Simulation summary

Q: What does LDA give for Ba2ZrPbO6 [Fm-3m]?
A: The shear modulus (Hill average) is 83.67 GPa, the Young's modulus (Hill average) is 212.8 GPa, the highest zone-centre vibration of the computed cell is 773.5 cm⁻¹, the Poisson's ratio (Hill average) is 0.272, the longitudinal speed of sound in a polycrystal is 5.945 km/s and the transverse speed of sound in a polycrystal is 3.329 km/s.

Q: What does HSE06 give for Hf2Si [I4/mcm]?
A: The density of states within about 0.2 eV of the Fermi level is 0.261 states/eV per atom.

Q: What does MS2 give for vacancy-ordered double perovskite Cs2GeCl6 [Fm-3m] (remark: doubtful: it includes the strain energy of another functional's geometry)?
A: The formation energy is -1.6 eV/atom.
Experimentally, it has a formation enthalpy of -1451 kJ/mol, or -1.671 eV/atom (single crystal, 298 K).

Task: estimate the PBEsol result for La4Pt2Cu3Ag3 [Fmm2] (remark: doubtful: the cell and its end members may not have kept one structure).
Answer: energy of mixing from La2PtCu3 and La2PtAg3 in the Pmm2 structure 16.97 meV/atom

Task: estimate the WC result for rock-salt MgSe.
Answer: theoretical band gap 1.8 eV
Measurements on MgSe (zincblende, F-43m) find a band gap of 4.0 eV.

Q: What does r2SCAN+rVV10 give for Cu4Si [I4/m] (+0.75% uniaxial strain along [001])?
A: The theoretical band gap is 0.0 eV.

Q: What does HSE06 give for BaSr2Pb3SeS5 [Cm]?
A: The mean distance from S to its 6 nearest neighbours is 3.049 Å and the mean distance from Se to its 6 nearest neighbours is 3.111 Å.

Task: estimate the AM05 result for Cs2RbKH4 [Cmmm].
Answer: formation energy -0.1 eV/atom

Q: What does PET-OMat-S (machine-learned potential) give for BaHfBi2 [R-3m] (-2% biaxial strain in the (0001) plane) (remark: without LO-TO splitting)?
A: The highest zone-center phonon is 123 cm-1.

Q: What does r²SCAN give for InAl5PAs5 [Pmm2] (at 4 GPa)?
A: The longest distance from P to its first shell of neighbours is 2.504 Å and the change in volume is -4.683 %.

Q: What does LDA give for Ca2Co4B4ON [Cmmm] (-2.4% uniaxial strain along [100])?
A: The density of states within about 0.4 eV of the Fermi level is 0.517 states/eV per atom.

Task: estimate the r²SCAN result for RaSrSTe [R3m] (+1% uniaxial strain along [0001]).
Answer: energy relative to the unstrained cell 0.510 meV/atom and uniaxial stress, positive in tension 0.451 GPa

Q: What does PBEsol give for Sc3RuAg2 [P4/mmm]?
A: The formation energy is -0.4 eV/atom.

Q: What does PBEsol give for ScInF4 [C2/c] (remark: without LO-TO splitting)?
A: The highest zone-center phonon is 563 cm-1.

Q: What does r²SCAN give for La6LuScO2 [Fm-3m] (-0.5% biaxial strain in the (001) plane)?
A: The density is 6.648 g/cm³, the mean distance to the nearest neighbour is 2.777 Å, the shortest distance from Lu to its first shell of neighbours is 3.621 Å, the longest distance from Lu to its first shell of neighbours is 3.638 Å and the strain normal to the (001) plane is 0.454 %.

Q: What does LDA give for Sc2AlF9 [P-3m1] (-0.8% biaxial strain in the (0001) plane)?
A: The energy relative to the unstrained cell is 0.675 meV/atom and the mean in-plane stress, positive in tension is -0.924 GPa.

Task: estimate the HSE06 result for SrO2 [Pna21] (on the lattice of CaO2).
Answer: mean distance to the nearest neighbour 1.738 Å and mean distance from the Sr site to its 8 nearest neighbours 2.431 Å

Q: What does vdW-DF-cx give for H2Hg2O3 [P-3m1]?
A: The bulk modulus is 63 GPa.

Task: estimate the HSE06 result for MnCuGa [P63/mmc] (+2.4% biaxial strain in the (11-20) plane).
Answer: theoretical band gap 0.0 eV

Task: estimate the r²SCAN result for CsRbPb2STe2 [Cm] (+5.4% shear strain between [001] and [010]).
Answer: energy relative to the unstrained cell 2.647 meV/atom and shear stress 0.344 GPa

Task: estimate the PBEsol result for Hf2NbC2 [R-3m].
Answer: density of states within about 0.2 eV of the Fermi level 0.670 states/eV per atom, elastic constant C11 361.1 GPa, elastic constant C12 76.23 GPa, elastic constant C13 99.65 GPa, elastic constant C33 339.1 GPa and elastic constant C44 10.07 GPa

Q: What does SCAN give for Sr4ZnAl [P4/mmm] (remark: doubtful)?
A: The density of states within about 0.2 eV of the Fermi level is 0.761 states/eV per atom.

Q: What does RPA@r2SCAN give for ordered Mg0.5Zn0.5MoN2 [P-3m1]?
A: The formation energy is -0.6 eV/atom.

Q: What does PET-OMAD-S (machine-learned potential) give for fluorite-type BaBr2 (remark: without LO-TO splitting)?
A: The highest zone-center phonon is 100 cm-1.

Task: estimate the PBEsol result for K2PtS2 [Immm] (remark: without LO-TO splitting).
Answer: highest zone-center phonon 351 cm-1

Q: What does r2SCANh give for InVO4 [F-43m]?
A: The volume is 26 Å³/atom.
In experiments on InVO4 (Cmcm), the volume is 13.53 Å³/atom (diffraction).

Q: What does rVV10 give for SmYO2Br2 [Imma]?
A: The volume is 21 Å³/atom.

Q: What does LDA give for W2SiGe [Cmmm]?
A: The density of states within about 0.2 eV of the Fermi level is 0.655 states/eV per atom and the mean Fermi velocity is 6.703 10⁵ m/s.

Q: What does r²SCAN give for CdZn2S2Se [C222] (+0.5% biaxial strain in the (001) plane)?
A: The volume is 20 Å³/atom.

Q: What does PBEsol give for MgCdSi2P4 [I-4]?
A: The volume is 21 Å³/atom.

Q: What does rVV10 give for orthorhombic CuGeO3 (-0.5% uniaxial strain along [010]) (remark: not the ground state)?
A: The magnetic moment is 0.2 μB/atom.

Task: estimate the PET-OMAD-S+D3(BJ) (machine-learned potential) result for 2H-WSe2 [P63/mmc].
Answer: volume 19 Å³/atom
In experiments on WSe2 (P63/mmc), the volume is 20.26 Å³/atom (diffraction).